{"compound": "rhombohedral Rh3Ir2Al5", "space_group": "R-3m", "method": "DFT (r2SCAN)", "K0 [GPa]": 229}
{"compound": "BeNH", "space_group": "P-3m1", "method": "r²SCAN+rVV10", "shear elastic modulus [GPa]": 29, "elastic modulus (E) [GPa]": 76}
{"compound": "monoclinic Cs5SnP3", "space_group": "P2_1/c", "method": "DFT (r2SCAN)", "shear elastic modulus [GPa]": 7, "elastic modulus (E) [GPa]": 19}
{"compound": "monoclinic V4Mo2C5", "space_group": "C2/m", "method": "DFT-PBEsol", "shear elastic modulus [GPa]": 172, "elastic modulus (E) [GPa]": 419}
{"compound": "tetragonal Mg2CdTe3", "space_group": "P4_2/mmc", "method": "hybrid DFT (HSE06)", "mean atomic volume [A^3/atom]": 42.5}
{"compound": "orthorhombic BaZnSi5", "space_group": "Pnma", "method": "DFT (r2SCAN)", "density ρ [g/cm³]": 3.91, "energy relative to competing phases [meV atom⁻¹]": 36, "energy of cohesion [eV/atom]": 4.03, "total density of states (TDOS) at EF [per eV per atom]": 0.11}
{"compound": "cubic CoIrSb6", "space_group": "Pn-3", "method": "DFT (r2SCAN)", "K0 [GPa]": 99}
{"compound": "MgNi2Sb", "space_group": "Fm-3m", "method": "r²SCAN, quasi-harmonic to first order", "r2SCAN-calculated average linear thermal expansivity at T = 300 K [×10⁻⁶ K⁻¹]": 22.9, "r2SCAN Grüneisen parameter γ at 300 K": 3.07, "thermal pressure coefficient αK_T at 300 K calculated with r²SCAN [MPa/K]": 8.47}
{"compound": "monoclinic YMnNbO6", "space_group": "Cm", "method": "DFT (r2SCAN)", "heat of formation [eV/atom]": -2.90}
{"compound": "SrCrF4", "space_group": "I4/mcm", "method": "r²SCAN+U", "mean atomic volume [A^3/atom]": 14.7, "lab value": "volume = 14.64 Å³/atom (diffraction)"}
{"compound": "orthorhombic Sc2TiN3", "space_group": "Immm", "method": "DFT (r2SCAN)", "density ρ [g/cm³]": 4.68, "energy relative to competing phases [meV atom⁻¹]": 12, "energy of cohesion [eV/atom]": 6.61, "total density of states (TDOS) at EF [per eV per atom]": 0.24}
{"compound": "orthorhombic Al2S3", "space_group": "Pna2_1", "method": "DFT (r2SCAN)", "mean atomic volume [A^3/atom]": 18.2}
{"compound": "AgTe4", "space_group": "C2", "system": "(10-1) surface", "method": "r²SCAN+rVV10", "γ_surf [J/m2]": 0.35}
{"compound": "tetragonal LiB12", "space_group": "I-42m", "system": "spin-orbit: if heavy", "method": "linear response in r²SCAN", "dimensionless e-ph coupling constant": 2.62}
{"compound": "tetragonal SrRhGa4Si2", "space_group": "P4/mmm", "method": "Meep, on r²SCAN", "polarization extinction ratio (PER) of the wire grid at 365 nm [dB]": 33.3, "wire-grid transmittance T at λ = 365 nm [%]": 67}
{"compound": "Ru3OsGa4Al4", "space_group": "P4mm", "method": "DFT (r2SCAN)", "mean atomic volume [A^3/atom]": 13.8}
{"compound": "monoclinic Ag4Pd4Au2Po4Te7", "space_group": "C2/m", "method": "r²SCAN, intrinsic part, bands filled at 300 K", "r2SCAN SHC [ħ/e S/cm]": 750, "collinear spin Hall conductivity from r2SCAN with spins parallel to the spin current [ħ/e S/cm]": 336}
{"compound": "hexagonal Mo2Si3As3SeS3 (11-25)", "space_group": "P-6", "method": "r²SCAN+D4", "remark": "may be polar", "γ_surf [J/m2]": 0.93}
{"compound": "rhombohedral Mg3MoO6", "space_group": "R3", "method": "DFT (r2SCAN)", "density ρ [g/cm³]": 4.20, "energy relative to competing phases [meV atom⁻¹]": 44, "energy of cohesion [eV/atom]": 5.42}
{"compound": "monoclinic SbTe4", "space_group": "P2_1/m", "method": "DFT (r2SCAN)", "Fermi velocity (RMS average) [10⁵ m/s]": 10.69, "plasma frequency for light polarized along a [eV]": 4.96, "ωp,b [eV]": 5.93, "plasma frequency along the c axis [eV]": 6.31}
{"compound": "tetragonal ZnBe3Se4", "space_group": "I-42m", "method": "the Wannier-Mott model (on r²SCAN's masses and permittivity)", "remark": "by the Wannier-Mott model", "theoretical Eb of the optical-gap exciton [eV]": 0.08}
{"compound": "trigonal ZnSnN2", "space_group": "P3m1", "method": "hybrid DFT (HSE06)", "heat of formation [eV/atom]": 0.17}
{"compound": "monoclinic Au3InO6", "space_group": "C2/m", "method": "DFT (r2SCAN)", "K0 [GPa]": 117}
{"compound": "Y3NiRh2", "space_group": "P-3m1", "method": "DFT (r2SCAN)", "smallest principal plasma frequency [eV]": 5.19, "maximum plasma frequency over all directions [eV]": 5.24, "plasma frequency for light polarized along a [eV]": 5.24, "ωp,b [eV]": 5.24, "plasma frequency along the c axis [eV]": 5.19, "Fermi velocity (RMS average) [10⁵ m/s]": 6.06}
{"compound": "ReRuOsB6", "space_group": "Pmn21", "method": "DFT (r2SCAN)", "net magnetic moment μ [Bohr magnetons per atom]": 0.00}
{"compound": "cubic CoNiBe2", "space_group": "Fm-3m", "method": "DFT-PBEsol", "phonon contribution to the resistivity at T = 300 K along the best-conducting axis [μΩ·cm]": 3.70, "ratio of the resistivity along the least conductive direction to that along the most conductive": 1.00, "phonon contribution to the electrical resistivity at 77 K (Ziman formula) [μΩ·cm]": 0.29, "temperature coefficient of the phonon-limited resistivity at 300 K [% per K]": 0.440, "τ_Drude(300 K) [fs]": 39.4, "plasma frequency (PBEsol) [eV]": 5.79}
{"compound": "orthorhombic KBC5", "space_group": "Pmm2", "method": "hybrid DFT (HSE06)", "net magnetic moment μ [Bohr magnetons per atom]": 0.00}
{"compound": "orthorhombic ZrTa2C2", "space_group": "Immm", "method": "DFT (r2SCAN)", "mean atomic volume [A^3/atom]": 13.9}
{"compound": "monoclinic Mn3TaO8", "space_group": "C2/m", "method": "hybrid DFT (HSE06)", "net magnetic moment μ [Bohr magnetons per atom]": 0.00}
{"compound": "tetragonal SrCu4As3 (113)", "space_group": "P4/mmm", "method": "DFT (r2SCAN)", "γ_surf [J/m2]": 0.63}
{"compound": "orthorhombic ordered Sn0.75Ge0.25", "space_group": "Pmn2_1", "method": "DFT (r2SCAN)", "mean atomic volume [A^3/atom]": 32.0}
{"compound": "orthorhombic Rb2Zn5Sb4", "space_group": "Cmcm", "method": "hybrid DFT (HSE06)", "theoretical minimum direct band gap [eV]": 0.60, "theoretical band-gap energy (incl. SOC) [eV]": 0.00, "density ρ [g/cm³]": 5.47, "energy relative to competing phases [meV atom⁻¹]": -9}